DFT results

Formula & Symmetry & Case & Theory & Remark & Result & experiment \\
\hline
AlC$_{6}$Ta$_{8}$Ti & P$\bar{6}$m2, hexagonal & - & MACE-MPA-0 (machine-learned potential) & - & lowest optical phonon at the zone centre (negative if imaginary) 29.81 cm⁻¹ & - \\
rock-salt CTi & - & - & PBEsol & - & elastic constant C44 173.5 GPa; Poisson's ratio (Hill average) 0.214; longitudinal speed of sound in a polycrystal 10.24 km/s; transverse speed of sound in a polycrystal 6.175 km/s; elastic Debye temperature 945.9 K & C44 180.9 GPa (single crystal, 298 K), Poisson's ratio 0.19, longitudinal speed of sound 10.09 km/s (ceramic, 96% dense, pulse-echo ultrasonic), transverse speed of sound 6.1 km/s (ceramic, 96% dense, pulse-echo ultrasonic), Debye temperature 916 K (single crystal) \\
In$_{3}$Sn & Cmmm, orthorhombic & - & PBE & - & density of states within about 0.2 eV of the Fermi level 0.464 states/eV per atom; mean Fermi velocity 9.683 10⁵ m/s & - \\
O$_{4}$ScTa & P2$_{1}$, monoclinic & ε = +1% along [100], all other strain components zero & PBE & doubtful & hole mass (harmonic mean over directions) 3.106 m_e & - \\
Cd$_{4}$S$_{2}$SeTe & Cm, monoclinic & ε_[010] = +3%, uniaxial & PBEsol & - & energy relative to the unstrained cell 3.203 meV/atom; uniaxial stress, positive in tension 1.285 GPa & - \\
Al$_{2}$NP & P3m1, trigonal & - & PET-OMat-S (machine-learned potential) & - & energy of formation -0.71 eV per atom & - \\
MoSe$_{4}$Sn & - & 2D form, uniaxially strained in-plane by +2.4%, normal to a shortest lattice vector & PBE & - & work function 5.29 eV & - \\
AlB$_{3}$N$_{4}$ & R3m, rhombohedral & under 1.5 GPa & GFN1-xTB (tight binding) & - & mean electron mass 1.78 electron masses & - \\